Q: What does PBEsol+D3(BJ) give for an ultrathin sheet of SnO (stannous oxide) (space group Pmn2₁, orthorhombic) (4-layer stack)?
A: The theoretical electronic band gap is 1.43 eV.
In experiments on SnO (P4/nmm), the optical gap is 4.2 eV (nanostructure, 1 layer, electron energy-loss onset).

Task: estimate the HSE06@PBE result for a (111)-oriented surface of fluorite-type strontium fluoride (slab thickness = 6.8 Å).
Answer: theoretical electronic band gap 8.25 eV

Task: estimate the HSE06@PBE result for Au₂SbAsO₈ (space group C2, monoclinic).
Answer: theoretical electronic band gap 3.54 eV

Task: estimate the PBE+D3(BJ) result for a sheet of Sn3S2Se4 (space group C2/m) (2 layers).
Answer: theoretical electronic band gap 0.77 eV

Q: What does GW (G0W0 from PBE) give for Sc₂AlInN₄ (space group Pmm2, orthorhombic)?
A: The theoretical electronic band gap is 2.41 eV.

Task: estimate the HSE06@PBE result for MgZn₃O₄ (space group P3m1, trigonal).
Answer: theoretical electronic band gap 2.99 eV
In the lab, MgZn3O4 (alloy, P63mc) shows a band gap of 3.83 eV (film, optical absorption).

Task: estimate the DFT-PBEsol result for MoCo₃ (space group Pm3̄m, cubic).
Answer: theoretical electronic band gap 0.00 eV

Task: estimate the rev-vdW-DF2 result for HfZr₃Se₈ (space group P3̄m1, trigonal) (remark: doubtful: the gap is so narrow that the bands may be crossed or inverted).
Answer: theoretical electronic band gap 0.05 eV

Task: estimate the DFT (r2SCAN) result for TiV₂WO₁₀ (space group Pmn2₁, orthorhombic).
Answer: theoretical electronic band gap 1.58 eV

Q: What does DFT-PBEsol give for a (010)-oriented surface of TiNbO₄ (space group Cmmm, orthorhombic) (slab thickness = 13.6 Å)?
A: The theoretical electronic band gap is 0.00 eV.

Q: What does DFT-PBEsol give for a (100)-oriented surface of TiSnO₄ (space group Pmn2₁, orthorhombic) (slab thickness = 4.6 Å)?
A: The theoretical electronic band gap is 1.40 eV.

Q: What does DFT (r2SCAN) give for hexagonal GaTe (space group P63/mmc)?
A: The theoretical electronic band gap is 0.54 eV.
In the lab, GaTe (P63/mmc) shows a smallest direct gap of 1.45 eV (film, optical transmission).

Task: estimate the MS2 result for a (112̄0)-oriented surface of RuCoAl₄ (space group R3̄m, rhombohedral) (slab thickness = 4.0 Å).
Answer: theoretical electronic band gap 0.00 eV

Q: What does DFT-PBE give for ZrSeTe (space group P3m1, trigonal)?
A: The theoretical electronic band gap is 0.00 eV.

Task: estimate the optB86b-vdW result for a sheet of 1T-HfS2 (space group P-3m1) (1 layer).
Answer: theoretical electronic band gap 1.29 eV
Experiment gives bulk HfS2 (P-3m1) a band gap of 1.96 eV.

Q: What does r²SCAN+rVV10 give for Al2InB3Sb6 (space group Cm)?
A: The theoretical electronic band gap is 0.00 eV.